Calculations on substitutional selenium on the tellurium site (site 2 of 3) in a sheet of Mo2STe3 (1 in 18) with DFT (r2SCAN) yield a calculated maximum bandgap in the neighbourhood of the Fermi energy of 1.154 eV and a calculated energy gap between occupied and unoccupied states of 1.154 eV.
Calculations on a neutral Al vacancy (site 4 of 5) in InAl5As5Sb (space group Cm) (36-atom cell) with HISS yield a calculated maximum bandgap in the neighbourhood of the Fermi energy of 1.024 eV.
With DFT (r2SCAN), we obtain for Zn2HgSSe2 (space group I-4m2, tetragonal) a calculated maximum bandgap in the neighbourhood of the Fermi energy of 0.848 eV and a calculated energy gap between occupied and unoccupied states of 0.848 eV.
In experiments on undoped Mo3S4 (Mo6PbS8 type, R-3), the band gap is 0 eV (a metal, no gap). Calculations on substitutional selenium on the sulfur site (3-fold site) in Chevrel-phase Mo3S4 (1 in 16) with vdW-DF-C09 yield a calculated maximum bandgap in the neighbourhood of the Fermi energy of 0.413 eV and a calculated energy gap between occupied and unoccupied states of 0.000 eV.
Calculations on substitutional silicon on the gallium site (site 1 of 3) in a sheet of Ga3InSe4 (8.33% Si) with DFT (LDA) yield a calculated maximum bandgap in the neighbourhood of the Fermi energy of 1.287 eV and a calculated energy gap between occupied and unoccupied states of 0.000 eV.
With DFT (r2SCAN), we obtain for substitutional niobium on the vanadium site (site 2 of 2) in V2Ta2SrO11 (space group Cm, monoclinic) (1 in 4) a calculated maximum bandgap in the neighbourhood of the Fermi energy of 3.263 eV and a calculated energy gap between occupied and unoccupied states of 3.263 eV.
With hybrid DFT (HSE06), we obtain for CdSrRaSb2 (space group Cmc2_1, orthorhombic) a calculated maximum bandgap in the neighbourhood of the Fermi energy of 0.971 eV and a calculated energy gap between occupied and unoccupied states of 0.971 eV.
In experiments on undoped SiC (24R, R3m), the band gap is 2.73 eV. Calculations on substitutional palladium on the silicon site (site 6 of 8) in 24R-silicon carbide (3.12% Pd) with HSE12 (remark: doubtful) yield a calculated maximum bandgap in the neighbourhood of the Fermi energy of 0.696 eV.
With optB86b-vdW, we obtain for LuScCu2O2Se2 (space group P4mm) a calculated maximum bandgap in the neighbourhood of the Fermi energy of 1.277 eV and a calculated energy gap between occupied and unoccupied states of 1.277 eV.
Calculations on a neutral vanadium antisite on the phosphorus site in VP2O7 (space group P1, triclinic) (40-atom cell) with hybrid DFT (HSE06) yield a calculated maximum bandgap in the neighbourhood of the Fermi energy of 2.981 eV, a calculated energy gap between occupied and unoccupied states of 2.981 eV, a cell spin magnetic moment of 4 Bohr magnetons and a highest spin moment of any atom of 0.778 Bohr magnetons.
With DD-r2SCANH, we obtain for a neutral Sb-on-As antisite (next to 1 Al and 3 Ga) in Ga2Al2AsSb3 (space group Pm) (32-atom cell) a calculated maximum bandgap in the neighbourhood of the Fermi energy of 1.271 eV and a calculated energy gap between occupied and unoccupied states of 1.271 eV.
In experiments on undoped Al2O3 (R-3c), the band gap is 8.8 eV. With r2SCAN+D3(BJ), we obtain for substitutional bromine on the oxygen site (site 1 of 2) in Rh2O3(II)-type aluminum oxide (1 in 24) a calculated maximum bandgap in the neighbourhood of the Fermi energy of 3.551 eV and a calculated energy gap between occupied and unoccupied states of 0.543 eV.
In experiments on SnSe2 (P-3m1), the band gap is 1.21 eV (300 K, piezoreflectance). With v2-sregTM, we obtain for 1T-tin diselenide a calculated maximum bandgap in the neighbourhood of the Fermi energy of 0.845 eV and a calculated energy gap between occupied and unoccupied states of 0.845 eV.
With DFT (LDA), we obtain for thortveitite (Sc2Si2O7) (space group C2/m) a calculated maximum bandgap in the neighbourhood of the Fermi energy of 4.266 eV and a calculated energy gap between occupied and unoccupied states of 4.266 eV.
Calculations on Re substituting for In in orthorhombic LaInO3 (space group Pnma) (25% Re) with hybrid DFT (HSE06) yield a calculated maximum bandgap in the neighbourhood of the Fermi energy of 2.024 eV, a calculated energy gap between occupied and unoccupied states of 1.405 eV and a cell spin magnetic moment of 2 Bohr magnetons.
With hybrid DFT (HSE06), we obtain for substitutional silicon on the arsenic site (site 2 of 2) in a sheet of arsenic(III) oxide (As2O3) (1 in 8) a calculated maximum bandgap in the neighbourhood of the Fermi energy of 2.992 eV, a calculated energy gap between occupied and unoccupied states of 2.992 eV, a cell spin magnetic moment of 1 Bohr magnetons and a highest spin moment of any atom of 0.135 Bohr magnetons.
Calculations on I substituting for Se in Cd2Zn2S3Se (space group P2) (1 in 4) with DFT-PBEsol yield a calculated maximum bandgap in the neighbourhood of the Fermi energy of 1.162 eV and a calculated energy gap between occupied and unoccupied states of 0.000 eV.
Calculations on substitutional zirconium on the lutetium site (site 2 of 3) in LuYO3 (space group Cm, monoclinic) (1 in 6) with DD-r2SCANH yield a calculated maximum bandgap in the neighbourhood of the Fermi energy of 4.391 eV, a calculated energy gap between occupied and unoccupied states of 2.200 eV, a cell spin magnetic moment of 1 Bohr magnetons and a highest spin moment of any atom of 0.431 Bohr magnetons.
When Zn3CdO4 (alloy, P63mc) is measured, the band gap is 2.46 eV (film, near-band-edge luminescence). Calculations on substitutional selenium on the oxygen site (site 1 of 3) in Zn3CdO4 (space group Pmn2_1, orthorhombic) (1 in 16) with DFT (r2SCAN) yield a calculated maximum bandgap in the neighbourhood of the Fermi energy of 0.821 eV and a calculated energy gap between occupied and unoccupied states of 0.821 eV.
Calculations on Ge2TeS2 (space group Cc, monoclinic) with hybrid DFT (HSE06) yield a calculated maximum bandgap in the neighbourhood of the Fermi energy of 2.123 eV and a calculated energy gap between occupied and unoccupied states of 2.123 eV.
With hybrid DFT (HSE06), we obtain for La3SeO3 (space group R-3, rhombohedral) a calculated maximum bandgap in the neighbourhood of the Fermi energy of 2.706 eV and a calculated energy gap between occupied and unoccupied states of 0.696 eV.
With hybrid DFT (HSE06), we obtain for a neutral selenium antisite on the sulfur site (site 1 of 2) in Cd8S3Se3Te2 (space group Pm, monoclinic) (32-atom cell) a calculated maximum bandgap in the neighbourhood of the Fermi energy of 1.306 eV and a calculated energy gap between occupied and unoccupied states of 1.306 eV.
With HSE06+D3(BJ), we obtain for substitutional lanthanum on the yttrium site (site 2 of 2) in YHBrI (space group P-6m2, hexagonal) (1 in 8) a calculated maximum bandgap in the neighbourhood of the Fermi energy of 3.951 eV and a calculated energy gap between occupied and unoccupied states of 3.951 eV.
Calculations on a sheet of PdGeSe4 with DFT-PBEsol yield a calculated maximum bandgap in the neighbourhood of the Fermi energy of 0.377 eV and a calculated energy gap between occupied and unoccupied states of 0.377 eV.